Calculated properties

r2SCAN meta-GGA run on rhombohedral Sr2Mg16Ga in R3m finished: average volume per atom = 25 Å3/atom
r2SCAN meta-GGA run on C15 YIr2 in Fd-3m finished: average volume per atom = 18 Å3/atom; vs experiment: volume 17.75 Å³/atom (diffraction)
r2SCAN meta-GGA run on (001) tetragonal Eu2H5 surface in I4_1/amd finished: surface energy per unit area = 0.7 J/m2
r2SCAN meta-GGA run on monoclinic Ca7Sn16TcO32 in Cm (remark: the magnetic order is undecided) finished: maximum on-site magnetic moment = 3.25 Bohr magnetons, net magnetization = 0.07 T, energy gain of the FM state over the most stable alternative spin configuration = 0.0 meV per magnetic atom